First-principles data

Compound; Space group; System; observed; Functional; Remark; Result
GaTiSi; Cmcm, orthorhombic; -; -; HSE; -; elastic Debye temperature 563.9 K
Mo2AlSb3; P-4m2; -; -; rSCAN; -; "density of states within about 0.2 eV of the Fermi level 0.366 states/eV per atom; spin polarisation near the Fermi level 45.25 %; largest spin moment on one atom 0.774 μB"
LuNaK₂F₆; I4/m, tetragonal; fixed Rb₂NaLuF₆ cell; -; GGA-PBEsol; without LO-TO splitting; top optical phonon 477 cm-1
As3PO4F4; P1; -; -; r²SCAN+D3(BJ); -; mean electron mass 1.05 m_e
RbCsHOCl; P1, triclinic; -; -; LDA; -; mean electron mass 0.41 m_e
AlGa₄P₂As₃; R3m, rhombohedral; ε_biax = -1.5% in the (0001) plane; -; SevenNet-l3i5 (machine-learned potential); -; volume 21.9 Å³/atom
In₃PdLa; I4mm, tetragonal; -; -; GGA-PBEsol; -; bulk modulus 75 GPa
ZnCdSSe; Pm, monoclinic; -; Cd0.5Zn0.5S0.5Se0.5 (wurtzite, P63mc): band gap 2.45 eV (film, 300 K, optical transmission); AM05; -; computed band gap 0.88 eV
cobalt monogermanide (CoGe); Pnma, orthorhombic; -; -; HSE; -; volume 12.6 Å³/atom
RuMg₂H₆; Fm3̄m, cubic; -; -; PET-OMAD-S (machine-learned potential); -; energy of formation -0.40 eV/atom
YInO3; Pnma; -; YInO3 (P63cm): static permittivity 10 (295 K, impedance spectroscopy); GGA-PBEsol; -; static permittivity 37.3
PdScP; F4̄3m, cubic; -; -; r²SCANh; -; computed smallest direct gap 1.567 eV